GaAu2LaO4 [C2/m] was studied in SevenNet-l3i5 (machine-learned potential) (remark: without LO-TO splitting), where its top zone-centre optical mode equals 627 cm^-1. Ta4Re3 [I4/mmm] was studied in PET-OMat-S (machine-learned potential) (remark: without LO-TO splitting), where its top zone-centre optical mode equals 209 cm^-1. Within DFT-LDA, CuMgO2 [I4mm] (remark: without LO-TO splitting) is found to have a top zone-centre optical mode of 694 cm^-1. Within PET-OMat-S (machine-learned potential), WMnZr10 [P-1] (remark: without LO-TO splitting) is found to have a top zone-centre optical mode of 200 cm^-1. Within DFT (PBEsol), GeC [R3m] (remark: without LO-TO splitting) is found to have a top zone-centre optical mode of 775 cm^-1. SnIn2Au2 [P3m1] was studied in PET-OMAD-S (machine-learned potential) (remark: without LO-TO splitting), where its top zone-centre optical mode equals 138 cm^-1. Within PET-MAD-S 1.6 (machine-learned potential), Mg3BN3 [P4/mmm] (biaxially strained by -0.75% in the (100) plane) (remark: without LO-TO splitting) is found to have a top zone-centre optical mode of 1765 cm^-1. Within rVV10, SnPdSe4 [C2/m] (C2/m before relaxation) (remark: without LO-TO splitting) is found to have a top zone-centre optical mode of 224 cm^-1. Within r2SCAN meta-GGA, Ba2MgUO6 [Fm-3m] (+3% biaxial strain in the (111) plane) (remark: without LO-TO splitting) is found to have a top zone-centre optical mode of 721 cm^-1. Experiment gives unstrained Ba2MgUO6 (Fm-3m) a highest zone-centre phonon of 753 cm⁻¹ (powder, Raman). Within HSE06+D3(BJ), ZrTi3S8 [R-3m] (remark: without LO-TO splitting) is found to have a top zone-centre optical mode of 392 cm^-1. Au2TlRbI4 [I222] was studied in PET-OMAD-S (machine-learned potential) (remark: without LO-TO splitting), where its top zone-centre optical mode equals 192 cm^-1. Co4Al3Si [R3] was studied in PET-OMat-S (machine-learned potential) (remark: without LO-TO splitting), where its top zone-centre optical mode equals 413 cm^-1. Within rVV10, C4H3BrN2 [P2_1/c] (2 GPa) (remark: without LO-TO splitting) is found to have a top zone-centre optical mode of 3106 cm^-1. ThFe2Si2 [I4/mmm] (-2.4% uniaxial strain along [100]) was studied in r2SCAN meta-GGA (remark: without LO-TO splitting), where its top zone-centre optical mode equals 437 cm^-1. Ni2MoTaTi2 [P4mm] was studied in r2SCAN meta-GGA (remark: without LO-TO splitting), where its top zone-centre optical mode equals 260 cm^-1. Within MACE-MPA-0 (machine-learned potential), Ta4RhSi [I422] (remark: without LO-TO splitting) is found to have a top zone-centre optical mode of 363 cm^-1.